Simulation summary

Calculations on GeSi2 (No. 12) with HSE06@PBE yield a calculated direct gap E_g,dir of 0.933 eV.

With HSE06@PBE, we obtain for AlInO3 (No. 12) a calculated direct gap E_g,dir of 4.130 eV.

In the lab, SiO2 (P42/mnm) shows an optical gap of 8.75 eV (single crystal, 290 K, optical absorption threshold). Calculations on stishovite (SiO2) (No. 136) with PBEsol+D3 yield a calculated direct gap E_g,dir of 5.263 eV.

Calculations on a (010)-oriented AlGaInP3 surface (No. 44) (4.0 Å slab) with HSE06@PBE yield a calculated direct gap E_g,dir of 2.494 eV.